Calculated properties

formula	space group	system	experiment	functional	result
mercury(I) perrhenate	No. 2	-	-	r2SCAN+rVV10	me* 1.61 m_e
CIPS (CuInP2S6)	Cc	-	-	r2SCAN+rVV10	maximum thickness-mode coupling k_t² for longitudinal bulk acoustic waves 5.2 %; maximum longitudinal piezoelectric strain coefficient 11.3 pC/N; highest longitudinal piezoelectric stress constant 0.33 C m⁻²; maximum effective transverse piezoelectric coefficient e31,f 0.21 C m⁻²; maximum longitudinal piezoelectric voltage coefficient 179.3 mV m/N; largest ratio of the squared effective piezoelectric coefficient e31,f to the absolute permittivity 0.5 GPa
YLiCSe	No. 12	-	-	r2SCAN+rVV10	net magnetization 0.00 μB/atom
ordered Zr0.75Ti0.25N	No. 166	-	-	isotropic Eliashberg theory in PBEsol	Tc (isotropic Migdal–Eliashberg) 8.9 K
Na2PdC4N4	No. 88	-	-	HSE06 hybrid DFT	net magnetization 0.00 μB/atom
nickel manganese oxide (Ni3MnO4)	No. 65	-	-	r2SCAN+U, Reuss's bound at 300 K	r2SCAN+U Reuss bulk modulus BR at 300 K 188.4 GPa
silver platinum sulfide (Ag2PtS2)	No. 36	-	-	a learned potential, on a structure that the potential relaxed and DFT didn't	mean atomic volume of the structure optimised with a machine-learned potential and not with DFT 18.14 Å³/atom; formation energy from a machine-learning potential on its own relaxed structure without DFT relaxation -0.160 eV/atom; machine-learned force field energy above the hull of competing phases (MLFF-optimised geometry, not optimised by DFT) 73 meV atom⁻¹
NiGe2Se4	No. 10	gap: HSE06, wavelength: 1550, thickness: 500	-	an independent-particle absorption spectrum with spin-orbit coupling (PBE, with HSE06's shift)	calculated optical absorption edge minus bandgap (with SOC) 0.74 eV; polarization-dependent absorption edge shift including spin-orbit effects 0.20 eV; absorption coefficient at 1550 nm with SOC 0.00 per μm; maximum theoretical photovoltaic efficiency of a 500 nm thick absorber layer including spin-orbit coupling 12.8 %; SOC-included refractive index at a wavelength of 1550 nm 3.07; SOC-included refractive-index anisotropy Δn at 1550 nm 0.372
potassium thallium fluoride (K3TlF4)	No. 139	-	-	derived from a calculation of effective masses (r2SCAN on HSE06's structure, without spin-orbit coupling)	⟨m*⟩(heavier carrier)/⟨m*⟩(lighter carrier) in r2SCAN 1.14
YBCl	Cmcm	-	-	r2SCAN+rVV10	calculated density 3.80 g/cc; energy relative to competing phases 244 meV atom⁻¹; cohesive energy Ec 5.32 eV/atom; DOS at EF 0.34 per eV per atom
BaCuAg	Pmma	-	-	r2SCAN meta-GGA	calculated density 6.27 g/cc; energy relative to competing phases 46 meV atom⁻¹; cohesive energy Ec 3.07 eV/atom; DOS at EF 0.41 per eV per atom
potassium trichloride	No. 58	-	-	DD-r2SCANH	DD-r2SCANH minimum direct gap minus fundamental gap 0.12 eV
bismuth niobium sulfide (BiNbS2)	No. 194	-	-	r2SCAN meta-GGA	calculated density 6.96 g/cc; energy relative to competing phases 18 meV atom⁻¹; cohesive energy Ec 4.61 eV/atom; DOS at EF 0.16 per eV per atom
KSbS2	No. 15	temperature: 300, bands: hse06, carriers: holes, doping: 19	band gap 1.67 eV (polycrystal, 300 K, database entry flagged as not calculated)	derived from HSE06 and from r2SCAN's bands fitted to HSE06's (with spin-orbit coupling)	calculated electronic band gap Eg with SOC included 2.22 eV
scandium rhodium hydride (ScRh3H2)	No. 160	-	-	DFT (PBEsol)	electron-phonon-coupling-weighted log-average phonon energy 20.2 meV; twice the first moment of the Eliashberg function α²F(ω) 542 meV²
SrMgHg2	Fm-3m	-	-	DFT (PBEsol)	net magnetization 0.00 μB/atom
ruthenium aluminum silicide (Ru2AlSi2)	No. 164	-	-	r2SCAN meta-GGA	enthalpy of formation -0.43 eV/atom
lutetium beryllium fluoride (LuBeF5)	No. 24	-	-	r2SCAN meta-GGA	enthalpy of formation -3.97 eV/atom
InAl2AsTe3	Pmm2	-	-	DFT (PBE)	net magnetization 0.00 μB/atom
Mo5Re3 intermetallic	No. 229	-	-	isotropic Eliashberg theory in PBEsol	Tc (isotropic Migdal–Eliashberg) 15.4 K
ordered Sr0.4Ca0.6GaSi	No. 187	-	-	r2SCAN+rVV10	enthalpy of formation -0.55 eV/atom
LiIn3Bi intermetallic	No. 160	-	-	r2SCAN+rVV10	calculated density 6.10 g/cc; energy relative to competing phases 72 meV atom⁻¹; cohesive energy Ec 2.53 eV/atom; DOS at EF 0.28 per eV per atom
calcium lanthanum technetium silicide (CaLaTc4Si4)	No. 123	-	-	r2SCAN, at 300 K with vibrations	V(300 K) from r2SCAN with phonon contributions 18.03 Å³/atom
MoO3·H2O	No. 36	-	H2MoO4 (phase not stated): density 3.112 g/cm³	r2SCAN+rVV10	calculated density 3.77 g/cc; energy relative to competing phases 0 meV atom⁻¹; cohesive energy Ec 4.81 eV/atom
calcium palladium hydride (CaPdH2)	No. 123	-	-	PBEsol with the coupling to phonons	linear specific heat coefficient 3.32 mJ/(mol K²)
La5B2O2N4	C2/m	-	-	r2SCAN+rVV10, from the Fermi surface	average plasma frequency 2.72 eV
LaMo6Se8	R-3	-	-	r2SCAN+rVV10	transport spin polarisation Pt (negative for minority spin) 0.0 %; RMS Fermi velocity vF,rms 1.21 10⁵ m/s; smallest unscreened plasma frequency for any polarisation direction 0.88 eV; ρλ 51.9 10⁻¹⁶ Ω m²; best-axis resistivity scaling figure of merit ρ0 × λ 30.2 10⁻¹⁶ Ω m²; (ρλ)_max (worst axis) 80.9 10⁻¹⁶ Ω m²
CsHfO4B	No. 189	-	-	r2SCAN meta-GGA	calculated density 6.21 g/cc; energy relative to competing phases 47 meV atom⁻¹; cohesive energy Ec 6.49 eV/atom
NaMgIn2	P4/nmm	-	-	r2SCAN meta-GGA	energy relative to competing phases 48 meV atom⁻¹; DOS at EF 0.28 per eV per atom
LiAu5 intermetallic	No. 189	-	-	DFT (PBEsol)	phonon-limited electrical resistivity at 300 K in the lowest-resistivity direction 5.37 μΩ cm; ρ_max/ρ_min over crystal directions 1.02; Ziman resistivity ρe-ph at T = 77 K 1.12 μΩ cm; phonon-limited TCR at 300 K 0.35 % per K; electron momentum relaxation time at 300 K (Drude model) 18.6 fs; ħω_p (PBEsol) 6.97 eV
IrZn intermetallic	No. 187	-	-	phonons alone in r2SCAN, at 300 K	electron MFP at 300 K from r²SCAN 10.5 nm
sodium lithium aluminum fluoride (Na2LiAlF6)	No. 146	-	-	r2SCAN+rVV10	calculated density 2.93 g/cc; energy relative to competing phases 33 meV atom⁻¹; cohesive energy Ec 4.73 eV/atom